Computed values

trigonal ordered Zr₀.₅Ti₀.₅S₂ (P3̄m1) ((0001) plane strained biaxially by -2.4%) was studied in HSE06 (remark: doubtful: the step to a band edge, which was taken from another method's bands, may not hold here), where its calculated band gap equals 0.63 eV. hexagonal ordered MoAs₀.₅P₀.₅ (P6̄m2) was studied in r²SCAN, where its volume equals 15.3 Å³/atom. Within MACE-MPA-0 (machine-learned potential), tetragonal CeAsO (P4/nmm) is found to have a shear modulus (Hill average) of 60.55 GPa, a Young's modulus (Hill average) of 147.8 GPa, an elastic constant C11 of 173.4 GPa, an elastic constant C12 of 42.90 GPa, an elastic constant C13 of 36.84 GPa and an elastic constant C33 of 214.3 GPa. Within HSE06, tetragonal MgScSe₂I (I4̄m2) (+0.75% [001]/[100] shear strain) is found to have a calculated smallest direct gap of 2.773 eV. Within PBEsol, Hf3NbN4 (Cmmm) is found to have a lowest optical phonon at the zone centre (negative if imaginary) of 98.55 cm⁻¹. trigonal VPt₃SSe₇ (P3m1) was studied in PBE+D3(BJ), where its density of states within about 0.4 eV of the Fermi level equals 0.372 states/eV per atom, its spin polarisation near the Fermi level equals 56.06 % and its largest spin moment on one atom equals 1.428 μB. Within optB88-vdW, monoclinic Co₃Ni₄Ag (P2/m) is found to have a net moment of 0.92 μB/atom. Within LDA, tetragonal ordered Mg₀.₂Cd₀.₈Se₀.₄Te₀.₆ (I4̄m2) (+0.75% axial strain in the [110] direction) is found to have a hole mass (harmonic mean over directions) of 0.186 m_e, an energy relative to the unstrained cell of 0.152 meV/atom and a uniaxial stress, positive in tension of 0.214 GPa. Within PET-OMAD-S (machine-learned potential), monoclinic AsSbSTe₂ (Cm) is found to have a volume of 27.0 Å³/atom. monoclinic SnPbSeTe (P2₁/m) (ε_biax = +2.4% in the (100) plane, all other strains zero) was studied in PET-OMAD-S (machine-learned potential), where its energy relative to the unstrained cell equals 9.807 meV/atom and its mean in-plane stress, positive in tension equals 1.917 GPa. Within PET-OMAD-S (machine-learned potential), monoclinic Ti₃PtSi₄ (Pm) ((001) plane strained biaxially by +1%) is found to have a volume of 14.5 Å³/atom. A sheet of W3MoO8 was studied in PW91, where its calculated band gap equals 1.19 eV. cubic Co (Fm3̄m) was studied in PBEsol (remark: doubtful), where its elastic constant C12 equals 199.4 GPa, its Poisson's ratio (Hill average) equals 0.291 and its longitudinal speed of sound in a polycrystal equals 6.616 km/s. In experiments on Co (Fm-3m), the C12 is 160 GPa (298 K) and the Poisson's ratio is 0.337 (β (fcc), 298 K). In experiments on Co (P63/mmc), the longitudinal speed of sound is 5.73 km/s (298 K). Within PBE, LuMn4As2 (P42/mnm) is found to have a largest spin moment on one atom of 1.600 μB. GaAlBAs3 (P3m1) (+0.8% biaxial strain in the (0001) plane) was studied in PBE, where its energy relative to the unstrained cell equals 1.287 meV/atom and its mean in-plane stress, positive in tension equals 1.250 GPa. Within GLLB-SC, Be3Zn3S4Se2 (Cm) is found to have a hole mass (harmonic mean over directions) of 0.465 m_e. Within AM05, monoclinic MoPt₅ (Cm) ((001) plane strained biaxially by +2%) is found to have a density of states within about 0.2 eV of the Fermi level of 0.947 states/eV per atom. Sn3SiC4 (P-43m) was studied in PBEsol, where its lowest optical phonon at the zone centre (negative if imaginary) equals 138.5 cm⁻¹, its mean electronic relative permittivity equals 9.266, its long-wavelength refractive index (mean over directions) equals 3.044 and its birefringence (extraordinary less ordinary index) equals 0.000. Within PBEsol, InAl2P3 (P3m1) (-1.2% biaxial strain in the (0001) plane) is found to have a strain normal to the (0001) plane of 0.710 %. HfSiC2 (R3m) (+1.5% biaxial strain in the (0001) plane) was studied in PBE (remark: without LO-TO splitting), where its top optical phonon equals 756 cm-1. orthorhombic Pb₂BiTaO₆ (Amm2) was studied in PBE0@PBE, where its calculated smallest direct gap equals 3.659 eV. Within MACE-MPA-0 (machine-learned potential), monoclinic ordered Hg₀.₂₅Zn₀.₇₅S₀.₅Se₀.₅ (Cm) (+1.5% [100] uniaxial strain, lateral dimensions fixed) is found to have an energy relative to the unstrained cell of 1.606 meV/atom and a uniaxial stress, positive in tension of 1.442 GPa. Within PBEsol, orthorhombic In₄Ga₂As₃Sb₃ (Amm2) is found to have a density of states within about 0.4 eV of the Fermi level of 0.313 states/eV per atom. orthorhombic ordered Mg₀.₂₅Cd₀.₅Hg₀.₂₅Se (Pmm2) was studied in PBE, where its longest distance from Hg to its first shell of neighbours equals 2.712 Å.